Computed values

monoclinic Ca4GeN4 (No. 14)
functional: r²SCAN
G-modulus: 53 GPa
Young's modulus of elasticity: 134 GPa

tetragonal magnesium cadmium zinc telluride MgCdZn2Te4 (No. 82)
functional: derived from HSE06, and from the study of doping limits (r2SCAN, against HSE06's band edges)
Fermi energy range ΔEF between the two doping limits: 2.26 eV

trigonal strontium magnesium tantalum oxide Sr3MgTa2O9 (No. 164)
functional: a search for hops corrected in HSE06 (with a learned potential, which alone relaxed some or all structures)
O vacancy migration barrier for 3D diffusion (HSE06): 1.57 eV

Cd31CrO16Te16 (C2)
functional: r²SCAN
G-modulus: 15 GPa
Young's modulus of elasticity: 41 GPa

foordite (SnNb2O6)
functional: HSE
calculated minimum vertical gap between the valence and conduction bands: 2.61 eV

tetragonal calcium fluoride CaF (No. 129)
functional: r2SCAN+rVV10
enthalpy of formation: -3.17 eV atom⁻¹

orthorhombic yttrium platinum sulfide Y4PtS2 (No. 63)
functional: r²SCAN
K0: 82 GPa

tetragonal magnesium titanium nitride MgTi4N5 (No. 87)
functional: r²SCAN
G-modulus: 205 GPa
Young's modulus of elasticity: 491 GPa

G-phase Hf6Co7Al16, (210)-oriented surface
functional: r²SCAN
surface energy per unit area: 2.20 J/m^2

tetragonal intermetallic Th2In (No. 140), (211)-oriented surface
functional: r2SCAN+rVV10
workfunction: 3.65 eV

tetragonal Mg2Ir5GeB2 (No. 127)
functional: r²SCAN
density: 14.19 g/cc
E_hull (compound itself excluded from the hull): -77 meV per atom
crystal binding energy relative to isolated atoms: 6.08 eV atom⁻¹
N(EF): 0.12 per eV per atom

triclinic hafnium molybdenum oxide Hf2MoO6 (No. 2), neutral Mo-site vacancy
functional: r2SCAN+U
vacancy-induced change in total magnetic moment: -6 μ_B

orthorhombic radium antimonide Ra11Sb10 (No. 71)
functional: r2SCAN+rVV10
G-modulus: 17 GPa
Young's modulus of elasticity: 43 GPa

triclinic Na7Sr8Mn8CoH48 (No. 1)
functional: r²SCAN
cell volume per atom: 11.2 A^3/atom

monoclinic niobium selenide NbSe5 (No. 12), (100)-oriented surface
functional: rev-vdW-DF2
workfunction: 4.98 eV

orthorhombic Sr2NbO4Cl (No. 57)
functional: r²SCAN
net magnetic moment μ: 0.00 μ_B/atom

orthorhombic calcium tin nitride CaSnN2 (No. 33)
functional: r2SCAN+rVV10
density: 4.76 g/cc
E_hull (compound itself excluded from the hull): 59 meV per atom
crystal binding energy relative to isolated atoms: 4.46 eV atom⁻¹

orthorhombic Ba3OTe2 (No. 62)
functional: r2SCAN+rVV10
net magnetic moment μ: 0.00 μ_B/atom

tetragonal Ca16Al24Cr3NbO64 (No. 82)
functional: r²SCAN
density: 2.65 g/cc
E_hull (compound itself excluded from the hull): 46 meV per atom
crystal binding energy relative to isolated atoms: 6.08 eV atom⁻¹
N(EF): 0.19 per eV per atom

Ca2TmInSe5 (Cmc21)
functional: HSE
remark: 4f levels left out
calculated minimum vertical gap between the valence and conduction bands: 2.25 eV

monoclinic PdN6O14 (No. 14)
functional: HSE
calculated minimum vertical gap between the valence and conduction bands: 2.10 eV
calculated energy gap including spin-orbit interaction: 2.04 eV

monoclinic Ge7F16 (No. 9)
functional: r²SCAN
cell volume per atom: 15.1 A^3/atom

monoclinic Y8As4S3 (No. 12)
functional: GGA-PBEsol
calculated bandgap: 0.00 eV

trigonal intermetallic Li2Ni3Zn4 (No. 164)
functional: r²SCAN
density: 7.03 g/cc
E_hull (compound itself excluded from the hull): 40 meV per atom
crystal binding energy relative to isolated atoms: 2.74 eV atom⁻¹
N(EF): 0.43 per eV per atom

Nd2TeS2 (P-3m1)
functional: HSE06+D3
cell volume per atom: 27.6 A^3/atom
experiment: volume 28.33 Å³/atom (diffraction)

monoclinic calcium cadmium hafnium oxide Ca7CdHf12O32 (No. 8)
functional: r²SCAN
net magnetic moment μ: 0.00 μ_B/atom

orthorhombic yttrium aluminum oxide Y3AlO6 (No. 36)
functional: HSE
calculated bandgap: 6.10 eV

tetragonal Cd4TeSe2S (No. 121), Ga replacing Cd
functional: a hydrogen-like model (on r2SCAN+rVV10's band mass)
remark: a hydrogen-like estimate
HSE06 donor ionization energy: 0.02 eV
HSE06 trap depth of the deepest defect level, relative to the nearest band edge: 0.02 eV

MgZn3O4 (Cm), gap: HSE06, wavelength: 589, thickness: 500
functional: r2SCAN with independent particles and HSE06's gap
polarization anisotropy of the absorption onset: 0.10 eV
abs. coeff. (589 nm): 0.00 per μm
theoretical maximum solar cell efficiency for a film 500 nm thick: 3.2 %
ion-clamped dielectric constant within the independent-particle approximation (IPA): 3.41
Abbe number (νd): 17.5

orthorhombic lanthanum ruthenium boride La3Ru8B6 (No. 69), (111)-oriented surface
functional: r²SCAN
workfunction: 3.27 eV

orthorhombic zirconium copper nitride Zr3CuN (No. 63)
functional: r²SCAN
enthalpy of formation: -0.95 eV atom⁻¹

cubic barium lanthanum oxide BaLa2O4 (No. 227)
functional: r2SCAN+rVV10
conduction-band effective mass: 0.54 m0